Calculated properties

Ru (space group Im-3m)
functional: DFT-PBEsol
density of states within about 0.2 eV of the Fermi level: 1.949 states/eV per atom
mean Fermi velocity: 3.747 10⁵ m/s

B1 SiC
functional: PW91
density of states within about 0.2 eV of the Fermi level: 0.170 states/eV per atom
mean Fermi velocity: 5.251 10⁵ m/s

HfZrW2Mo2 (space group Imm2), +0.75% biaxial strain in the (001) plane
functional: vdW-DF-C09
density of states within about 0.2 eV of the Fermi level: 0.494 states/eV per atom
energy relative to the unstrained cell: 1.854 meV/atom
mean in-plane stress, positive in tension: 2.152 GPa

MoSn2S2Se4 (space group P-3m1), at 4.5 GPa
functional: rSCAN
remark: doubtful
density of states within about 0.2 eV of the Fermi level: 0.167 states/eV per atom

PdCo3Ge4 (space group Pm)
functional: LAK
density of states within about 0.2 eV of the Fermi level: 0.379 states/eV per atom

W3Ge2Si4 (space group C2/m), +1.5% shear strain between [001] and [010]
functional: DFT-r2SCAN
density of states within about 0.2 eV of the Fermi level: 0.094 states/eV per atom

GaGe (space group I-4m2)
functional: DFT-PBEsol
density of states within about 0.2 eV of the Fermi level: 0.444 states/eV per atom

Ni3Ga4 (space group C2/m), +1.5% shear strain between [010] and [100]
functional: DFT (LDA)
density of states within about 0.2 eV of the Fermi level: 0.459 states/eV per atom

InTaSe4 (space group P-6m2), at 1 GPa
functional: PBE+D3(BJ)
density of states within about 0.2 eV of the Fermi level: 0.802 states/eV per atom

Ag2BaSnS4 (space group C2/m)
functional: SCAN
remark: doubtful
density of states within about 0.2 eV of the Fermi level: 0.191 states/eV per atom

TiMo7 (space group P2/m)
functional: PW91
density of states within about 0.2 eV of the Fermi level: 0.554 states/eV per atom

TaNbCo6 (space group P-6m2), -2.4% uniaxial strain along [0001]
functional: DFT-PBEsol
density of states within about 0.2 eV of the Fermi level: 0.951 states/eV per atom
energy relative to the unstrained cell: 9.758 meV/atom
uniaxial stress, positive in tension: -10.93 GPa

Ti4CdSnC2 (space group P-6m2)
functional: TPSS
density of states within about 0.2 eV of the Fermi level: 0.386 states/eV per atom

Ti3Co3Ge2Si (space group P-6), at 8 GPa
functional: DFT-PBE
density of states within about 0.2 eV of the Fermi level: 0.720 states/eV per atom

LaTe (space group Fm-3m), on the lattice of YTe
functional: LAK
density of states within about 0.2 eV of the Fermi level: 0.566 states/eV per atom
mean Fermi velocity: 7.870 10⁵ m/s

Nb3Mo4 (space group C2/m)
functional: revPBE
density of states within about 0.2 eV of the Fermi level: 0.537 states/eV per atom

HfWN2 (space group P-6m2), +1.5% biaxial strain in the (0001) plane
functional: optB88-vdW
density of states within about 0.2 eV of the Fermi level: 0.339 states/eV per atom
mean Fermi velocity: 2.746 10⁵ m/s
energy relative to the unstrained cell: 8.822 meV/atom
mean in-plane stress, positive in tension: 8.019 GPa

D019 Ti3Sn, +1.5% shear strain between [11-20] and [0001]
functional: DFT-PBEsol
density of states within about 0.2 eV of the Fermi level: 1.029 states/eV per atom
energy relative to the unstrained cell: 0.269 meV/atom
shear stress: 0.335 GPa

Ag2In4Sn (space group I4mm), +0.8% biaxial strain in the (100) plane
functional: DFT-PBEsol
density of states within about 0.2 eV of the Fermi level: 0.444 states/eV per atom
energy relative to the unstrained cell: 0.620 meV/atom
mean in-plane stress, positive in tension: 0.576 GPa

ZrTi2NiSi4 (space group Pmm2)
functional: DFT-r2SCAN
density of states within about 0.2 eV of the Fermi level: 0.611 states/eV per atom

BiVTe4 (space group P2/m), -1.2% biaxial strain in the (001) plane
functional: DFT-PBEsol
density of states within about 0.2 eV of the Fermi level: 0.555 states/eV per atom
spin polarisation near the Fermi level: 34.40 %
largest spin moment on one atom: 1.052 μB
energy relative to the unstrained cell: 1.739 meV/atom
mean in-plane stress, positive in tension: -0.809 GPa

WMoO6 (space group P4/mmm)
functional: DFT-PBE
density of states within about 0.2 eV of the Fermi level: 0.077 states/eV per atom

B2 PdAl (space group Pm-3m), at 20 GPa
functional: DFT-r2SCAN
density of states within about 0.2 eV of the Fermi level: 0.282 states/eV per atom
mean Fermi velocity: 10.64 10⁵ m/s
melting point: 2685 K
lab value: PdAl (Pm-3m) at ambient pressure: melting point = 1918 K

1T-PtTe2
functional: optB86b-vdW
density of states within about 0.2 eV of the Fermi level: 0.438 states/eV per atom

SiAl2 (space group I4/mmm)
functional: DFT (LDA)
density of states within about 0.2 eV of the Fermi level: 0.411 states/eV per atom

Sr2RuNbO6 (space group I4/m)
functional: DFT-PBEsol
density of states within about 0.2 eV of the Fermi level: 0.332 states/eV per atom
spin polarisation near the Fermi level: -70.61 %
largest spin moment on one atom: 0.749 μB

KCrF3 (space group Pm-3m), at 4 GPa
functional: DFT-PBEsol
density of states within about 0.2 eV of the Fermi level: 0.172 states/eV per atom
spin polarisation near the Fermi level: 100 %
largest spin moment on one atom: 3.502 μB
lab value: KCrF3 (C2/m): ordered moment = 3.34 μB (for Cr, at 10 K, by neutron diffraction, on a polycrystal)

Ni4GeSi (space group P-6m2), at 2.5 GPa
functional: DFT-r2SCAN
density of states within about 0.2 eV of the Fermi level: 0.547 states/eV per atom

NbWS4 (space group P-6m2)
functional: rev-vdW-DF2
density of states within about 0.2 eV of the Fermi level: 0.433 states/eV per atom

MgHfZr2 (space group Pmm2)
functional: SCAN
density of states within about 0.2 eV of the Fermi level: 1.067 states/eV per atom

osbornite (TiN), -1.5% uniaxial strain along [001]
functional: revPBE
density of states within about 0.2 eV of the Fermi level: 0.400 states/eV per atom
mean Fermi velocity: 7.342 10⁵ m/s

GaSe (space group Fm-3m)
functional: DFT-r2SCAN
density of states within about 0.2 eV of the Fermi level: 0.402 states/eV per atom
mean Fermi velocity: 9.839 10⁵ m/s